Calculated properties

formula; space group; case; lab value; functional; result
CdZnS2; P3m1; -; -; PBEsol; volume 21.9 Å³/atom
Ru4RhCo3; Pmm2; -; -; PBEsol; "N(E) within ~0.2 eV of EF 1.184 states/eV per atom; spin polarization ratio near the Fermi energy 0.91 %; highest spin moment of any atom 1.001 μ_B"
ZrVN2; Pmm2; -; -; PET-OMat-S (machine-learned potential); "modulus of rigidity (Hill average) 161.6 GPa; E_VRH 401.8 GPa; Poisson's ratio (Voigt–Reuss–Hill average) 0.243; speed of sound (longitudinal, polycrystalline) 8.408 km/s; transverse wave speed cT in a polycrystalline solid 4.897 km/s; Debye temperature from elastic constants 738.9 K"
YTlSSe; R3m; -; -; r2SCAN; conduction-band effective mass 1.12 m0
BaMnF4; Cmc2_1; cell parameters taken from BaCuF4; unstrained BaMnF4 (Cmc21): ordered moment 4.8 μB (for Mn, neutron diffraction); optB88-vdW; highest spin moment of any atom 4.569 μ_B
Ir2NiCoAl4; Cmmm; -; -; SevenNet-0 (machine-learned potential); lowest optical phonon frequency at Γ (imaginary shown as negative) 76.72 1/cm
zinc-blende BP; -; -3% axial strain in the [111] direction; BP (F-43m): smallest direct gap 4.25 eV (film, photo- and electroreflectance); HSE06@PBE; calculated Eg^dir 3.956 eV
Ba2TiSnO6; Fm-3m; -; -; PBE; formation energy per atom -2.64 eV atom⁻¹
WReSSe3; -; ultrathin sheet, both in-plane lattice constants changed by -1.5%; -; PBEsol; "mean nearest-neighbour distance 2.436 Å; thickness between the outermost atoms 3.480 Å; shortest center-to-vertex distance in the Re coordination polyhedron 2.354 Å; longest Re–neighbour distance in the first coordination sphere 2.514 Å"
rock-salt YSe; Fm-3m; -2% equibiaxial strain in (001); -; PBEsol; lowest optical phonon frequency at Γ (imaginary shown as negative) 205.6 1/cm
InAl2As3; I-4m2; -; -; LDA; volume 24.1 Å³/atom
In3AlSb4; Cm; 33% unlike-species pairs, Cm ordering; -; PBEsol; volume 33.1 Å³/atom